Q: What does PBE give for Cu3Al5 in Pmm2 (-1.5% strain applied along the [001] axis)?
A: The density of states within about 0.2 eV of the Fermi energy is 0.336 states/eV per atom and the σ_uniaxial (tensile > 0) is -0.973 GPa.

Task: estimate the PBEsol result for rutile TiO2 in P42/mnm (+3.6% biaxial strain in the (001) plane).
Answer: lowest Γ-point phonon frequency excluding acoustic modes (imaginary reported as negative) -129.6 cm⁻¹, relative permittivity ε_r (electronic contribution, averaged over directions) 7.722 and directionally averaged long-wavelength refractive index 2.779
Measurements on unstrained TiO2 (rutile, P42/mnm) find an electronic permittivity of 7.37 (weighted mean over directions) and a refractive index of 2.903 (at 589 nm, higher of two principal indices).

Q: What does PBEsol give for Sc2AlGaO6 in Cm?
A: The average distance from the Sc site to the atoms in its nearest-neighbour shell is 2.063 angstrom.

Q: What does PBE+D3(BJ) give for W3MoSe8 in Imm2 (+1% biaxial strain in the (001) plane, other dimensions held) (remark: doubtful)?
A: The effective mass of electrons is 0.51 m₀.

Q: What does Tersoff (force field) give for 8H-SiC in P6_3mc (biaxially strained by +2% in the (0001) plane)?
A: The total energy per atom referenced to zero strain is 14.69 meV/atom and the ⟨σ_∥⟩ (tension positive) is 10.95 GPa.

Task: estimate the rev-vdW-DF2 result for CuFeI4 in Cm (biaxially strained by -1.5% in the (001) plane).
Answer: lattice parameter along the a axis 6.974 angstrom, unit-cell parameter b 3.800 angstrom, c-axis lattice parameter 13.36 angstrom, mass density 5.890 g/cm^3, mean nearest-neighbour distance 2.714 angstrom and smallest first-neighbour distance of iodine 2.655 angstrom

Q: What does PBE+D3 give for GaAlN2 in P3m1 (remark: without LO-TO splitting)?
A: The ω_max(Γ) is 712 cm⁻¹.

Task: estimate the r2SCAN+SOC result for LiAu2Sb2 in I4/mmm (remark: doubtful: it includes the strain energy of another functional's geometry).
Answer: formation enthalpy -0.07 eV atom⁻¹

Task: estimate the PBE result for Cd2Zn3O5 in R3m.
Answer: mass density 5.930 g/cm^3, mean nearest-neighbour distance 2.028 angstrom, lattice parameter along the a axis 3.381 angstrom, c-axis lattice parameter 42.51 angstrom and ⟨d⟩ from the Cd site to its 4 NNs 2.193 angstrom

Task: estimate the PBEsol result for Mg4As2S in P-6m2 (remark: doubtful: the cell is unstable against strain in DFT).
Answer: second-order elastic constant C11 66.40 GPa, second-order elastic constant C12 43.18 GPa, second-order elastic constant C13 20.80 GPa, second-order elastic constant C33 102.7 GPa and second-order elastic constant C44 -17.56 GPa

Q: What does PBEsol give for MgHgO2 in Pmn2_1?
A: The calculated band gap E_g is 0.00 eV.

Task: estimate the PBEsol result for a sheet of Al2SeS (on the lattice of Ga2SeS) (remark: without LO-TO splitting).
Answer: ω_max(Γ) 469 cm⁻¹

Task: estimate the PBEsol result for PbBi5 in P-62m (under 4.5 GPa pressure) (remark: doubtful).
Answer: density of states within about 0.2 eV of the Fermi energy 0.527 states/eV per atom

Task: estimate the PBEsol result for MnTe in P6_3/mmc (biaxially strained by +0.5% in the (11-20) plane).
Answer: average v_F 3.265 10⁵ m/s, largest local magnetic moment (spin contribution) 3.598 μB, total energy per atom referenced to zero strain -0.017 meV/atom and ⟨σ_∥⟩ (tension positive) 0.384 GPa
Experiment gives MnTe (P63/mmc) an ordered moment of 4.62 μB (for Mn, at 2 K, by neutron diffraction, on a single crystal).

Task: estimate the PET-OMat-S (machine-learned potential) result for C2GeSi5 in Cm.
Answer: atomic volume 15.5 Å3/atom

Q: What does PBE give for Mo2Co2NiSi4 in P3m1 (remark: doubtful: it includes the strain energy of another functional's geometry)?
A: The formation enthalpy is -0.17 eV atom⁻¹.

Task: estimate the PBE+D3(BJ) result for BiSb3Se4Te2 in Pm (+0.8% biaxial strain in the (001) plane).
Answer: lattice parameter along the a axis 7.237 angstrom, unit-cell parameter b 4.168 angstrom, c-axis lattice parameter 9.787 angstrom, mass density 6.646 g/cm^3, mean nearest-neighbour distance 2.860 angstrom and smallest first-neighbour distance of bismuth 2.907 angstrom

Task: estimate the PET-OMat-S (machine-learned potential) result for Ti4Mo2BN in P-3m1.
Answer: atomic volume 13.6 Å3/atom

Task: estimate the rev-vdW-DF2 result for AlB3N4 in Pm.
Answer: smallest first-neighbour distance of aluminum 1.821 angstrom and longest center-to-vertex distance in the Al coordination polyhedron 1.959 angstrom

Task: estimate the PET-MAD-S 1.6 (machine-learned potential) result for Pt3Zn3Sn2 in Pmm2 (biaxially strained by -2% in the (010) plane).
Answer: atomic volume 17.0 Å3/atom

Q: What does optB88-vdW give for ZrCo6Ge3Si3 in P-6m2 (under 6 GPa pressure)?
A: The calculated band gap E_g is 0.00 eV.

Task: estimate the PBEsol result for W3Mo2N5 in P-6m2.
Answer: lattice parameter along the a axis 2.844 angstrom, c-axis lattice parameter 14.33 angstrom, mass density 13.46 g/cm^3, mean nearest-neighbour distance 2.165 angstrom, smallest first-neighbour distance of nitrogen 2.149 angstrom and longest center-to-vertex distance in the N coordination polyhedron 2.211 angstrom

Task: estimate the PBE result for Hf2ZrSe4Te2 in C2/m (+4.5% biaxial strain in the (100) plane) (remark: doubtful).
Answer: density of states within about 0.2 eV of the Fermi energy 0.084 states/eV per atom

Task: estimate the PBEsol result for a two-dimensional structure of InSe (isotropic in-plane strain of -0.75%).
Answer: electron affinity (EA) 4.27 eV

Task: estimate the MACE-MPA-0 (machine-learned potential) result for Hf2ZrTaSi4 in Pmmm (under 12 GPa pressure).
Answer: atomic volume 15.9 Å3/atom

Task: estimate the r2SCAN result for SnSi7C8 in Cm (+1.5% [001]/[010] shear strain).
Answer: effective mass of electrons 0.35 m₀

Task: estimate the PBEsol result for Mn2CoNi in Pmmm.
Answer: lattice parameter along the a axis 2.453 angstrom, unit-cell parameter b 3.511 angstrom, c-axis lattice parameter 4.909 angstrom, mass density 8.934 g/cm^3, mean nearest-neighbour distance 2.434 angstrom and smallest first-neighbour distance of nickel 2.453 angstrom

Task: estimate the PBE+D3(BJ) result for SnHf2MoS8 in P3m1 (under 8 GPa pressure).
Answer: density of states within about 0.4 eV of the Fermi energy 0.206 states/eV per atom

Q: What does PBEsol give for Na2O in Pn-3m?
A: The lowest Γ-point phonon frequency excluding acoustic modes (imaginary reported as negative) is -30.37 cm⁻¹.

Task: estimate the PBE result for In2GaAlAs4 in Pm (biaxially strained by +3% in the (100) plane).
Answer: atomic volume 27.8 Å3/atom

Task: estimate the PET-OMat-S (machine-learned potential) result for Ba2InNbO6 in P4/mmm.
Answer: second-order elastic constant C44 69.79 GPa

Task: estimate the MACE-MPA-0 (machine-learned potential) result for FeCo2Pd in Pmm2.
Answer: bulk elastic modulus 164 GPa